[PET-OMat-S (machine-learned potential)] YGe2 (I41/amd): volume = 22.0 Å³/atom
[WC] Cl₄CsK₂Tl (P2/m): electron effective mass = 0.70 m_e
[GGA-PBEsol] Se₂Zr (Pca2₁): calculated smallest direct gap = 0.721 eV [observed: Se2Zr (P-3m1): smallest direct gap 1.61 eV]
[HSE] Ag₇Tl (Fm-3m): volume = 18.5 Å³/atom
[r²SCAN] Ta3N5 (Cmcm), -1.5% uniaxial strain along [100]: calculated band gap = 1.66 eV
[r²SCAN] SnGePb4 (Cm): lattice constant a = 15.71 Å, lattice constant b = 4.690 Å, lattice constant c = 6.730 Å, density = 7.563 g/cm³, mean distance to the nearest neighbour = 2.785 Å, β of the conventional cell = 115.4 °
[SCAN] Ge₇Si₅ (Pm): formation energy = 0.02 eV/atom
[GGA-PBEsol] ordered PbS₀.₅Se₀.₅, sheet, in-plane strain: +1.6%, biaxial: energy relative to the unstrained cell = 4.548 meV/atom, mean in-plane stress, positive in tension = 1.015 N/m